{"compound": "monoclinic In2MgCu2S5", "space_group": "Cm, monoclinic", "system": "V(In)×, In-rich", "method": "r²SCAN", "defect formation energy [eV]": 2.26}
{"compound": "trigonal magnesium arsenide", "observed": "Mg3As2 (Pn-3m): volume 22.70 Å³/atom (diffraction)", "method": "r2SCAN+rVV10", "volume [Å³ per atom]": 21.0}
{"compound": "trigonal Sc4Se3S(10-10) surface", "space_group": "P-3m1, trigonal", "method": "r²SCAN", "work function [eV]": 3.24}
{"compound": "rhombohedral AlFeO3", "space_group": "R-3, rhombohedral", "observed": "AlFeO3 (orthorhombic, Pna21): saturation moment per atom 0.08 μB (powder, approximate, spontaneous magnetization per Fe)", "method": "r2SCAN+U", "largest atomic moment [μB]": 3.95, "magnetisation [T]": 0.00, "lead of parallel spins over the best other order [meV per magnetic atom]": -13}
{"compound": "orthorhombic ZnHg2S3", "space_group": "Cmc21, orthorhombic", "method": "HSE", "calculated least direct gap [eV]": 1.26}
{"compound": "orthorhombic Ru3Ba4O10", "space_group": "Cmce, orthorhombic", "method": "r²SCAN", "energy of formation [eV per atom]": -2.16}
{"compound": "Ga2SbP", "space_group": "I-42d", "system": "(102) surface", "method": "r²SCAN", "surface energy [J/m²]": 0.69}
{"compound": "kagome-staircase nickel orthovanadate", "method": "r²SCAN", "remark": "the magnetic order is undecided", "net moment [μB per atom]": 0.15}
{"compound": "trigonal Au4V2C", "space_group": "P-3m1, trigonal", "system": "no spin", "method": "r²SCAN", "volume [Å³ per atom]": 14.7}
{"compound": "monoclinic Rh2FeTe4", "space_group": "C2/m, monoclinic", "method": "r2SCAN+rVV10", "density [g/cm³]": 7.77, "energy above competing phases [meV/atom]": 157, "cohesive energy [eV/atom]": 4.05, "states at Fermi level [per eV per atom]": 0.46}
{"compound": "YPtCu", "space_group": "Cmcm", "system": "(130) surface", "method": "RPA, on RPBE's structures", "adsorption energy of OH in the RPA [eV]": -1.19, "adsorption energy of O in the RPA [eV]": -1.42, "adsorption energy of O less that of OH in the RPA [eV]": -0.24}
{"compound": "monoclinic Mo4N3(201) surface", "space_group": "C2/m, monoclinic", "method": "r²SCAN", "work function [eV]": 4.21}
{"compound": "Mn3Pd5Sn2", "space_group": "R-3m", "system": "(11-20) surface, slab: large", "method": "r²SCAN", "adsorption energy of O by r2SCAN [eV]": -0.42, "adsorption energy of CO by r2SCAN [eV]": -0.95, "adsorption energy of O less that of CO by r2SCAN [eV]": 0.53}
{"compound": "Cs2HgF4", "space_group": "I4/mmm", "method": "r2SCAN+rVV10", "energy of formation [eV per atom]": -2.46}
{"compound": "YTc2", "space_group": "P63/mmc", "system": "(10-12) surface", "method": "r2SCAN+rVV10", "surface energy [J/m²]": 2.26}
{"compound": "tetragonal Al2SiSe", "space_group": "I-42d, tetragonal", "method": "r²SCAN", "energy of formation [eV per atom]": -0.37}
{"compound": "orthorhombic CoErGe2", "space_group": "Cmcm, orthorhombic", "method": "r²SCAN", "energy of formation [eV per atom]": -0.59}
{"compound": "rhombohedral ScYO2(10-11) surface", "space_group": "R-3m, rhombohedral", "method": "r²SCAN", "surface energy [J/m²]": 1.28}
{"compound": "1T-MoS2", "space_group": "P-3m1", "system": "(10-11) surface", "method": "r2SCAN+rVV10", "remark": "perhaps lowered by a distortion", "surface energy [J/m²]": 0.35}
{"compound": "tetragonal SnCd2SiAs4", "space_group": "I-4, tetragonal", "system": "Cr(Sn)", "method": "the study of a defect (r2SCAN+rVV10, against HSE06's band edges)", "defect's formation energy in mid-gap, under the growth that favours it [eV]": 1.26}
{"compound": "cubic Zr3Mg(221) surface", "space_group": "Pm-3m, cubic", "method": "r²SCAN", "surface energy [J/m²]": 1.64}
{"compound": "Fe8Al", "space_group": "R-3", "system": "(2-1-13) surface", "method": "r²SCAN", "surface energy [J/m²]": 2.43}
{"compound": "C6Te2F12", "space_group": "P21/c", "method": "a fit to the RPA's screening (on r2SCAN's bands)", "inverse range of the screening [Å⁻¹]": 1.33}
{"compound": "cubic PtN (platinum mononitride)", "space_group": "F-43m, cubic", "method": "r²SCAN", "density [g/cm³]": 13.05, "cohesive energy [eV/atom]": 4.08, "states at Fermi level [per eV per atom]": 0.686}